DFT results

rhombohedral Mg1 Se1 Sr1 Te1 in R3m | GW (G0W0 from PBE) | calculated band gap: 2.82 eV
CdZn4Se5 in I-4m2 | DFT-HSE06 | calculated band gap: 2.03 eV; vs expt.: Cd0.2Zn0.8Se (alloy, zincblende, F-43m): band gap 2.37 eV (film, 300 K, spectroscopic ellipsometry)
Sc3In2N5 in R-3m, +1.5% biaxial strain in the (0001) plane, other dimensions held | DFT-HSE06 | calculated band gap: 2.40 eV
orthorhombic ordered Mg₀.₂₅Cd₀.₇₅S₀.₅Se₀.₅ in Amm2 | DFT-r2SCAN | calculated band gap: 1.69 eV
ZrSiO4 in F-43m | DFT-HSE06 | calculated band gap: 6.46 eV; vs expt.: ZrSiO4 (I41/amd): band gap 7.1 eV (estimate from synchrotron-excited luminescence spectra)
alpha-quartz SiO2 in P3221 | PBE0@PBE | calculated band gap: 8.29 eV; vs expt.: band gap 9.0 eV (quartz, approximate)
rhombohedral Au1 Li1 O6 Ta2 in R3 | r²SCAN0 | calculated band gap: 3.85 eV
orthorhombic Ir1 Ta1 Te4 in Pmn2₁, +2% biaxial strain in the (001) plane, other dimensions held | rev-vdW-DF2 | calculated band gap: 0.00 eV
monoclinic In1 N6 Sc2 Y3 in Cm | DFT-PBEsol | calculated band gap: 0.60 eV
wurtzite InN in P63mc | HSE03 | calculated band gap: 0.54 eV; vs expt.: band gap 0.7 eV (300 K, direct)
Bi2 Ge1 Te4, nanosheet | WC | calculated band gap: 1.01 eV
trigonal ordered W₀.₇₅Mo₀.₂₅SSe in P3m1, +2.4% uniaxial strain along [1-100] | vdW-DF | calculated band gap: 0.72 eV
hexagonal C2 Si1 Zr1 in P6₃mc, +1.2% biaxial strain in the (0001) plane | DFT-PBEsol | calculated band gap: 0.84 eV
Ga2AlAs3 in P3m1 | HSE06@PBE | calculated band gap: 1.73 eV
GaAlN2 in Pmn21 | PBE+D3(BJ) (remark: doubtful: the result may owe much to the strain of another method's geometry) | calculated band gap: 3.06 eV
orthorhombic ordered Ba₀.₅Sr₀.₅ZrO₃ in Pmm2 | PBE0@PBE | calculated band gap: 5.79 eV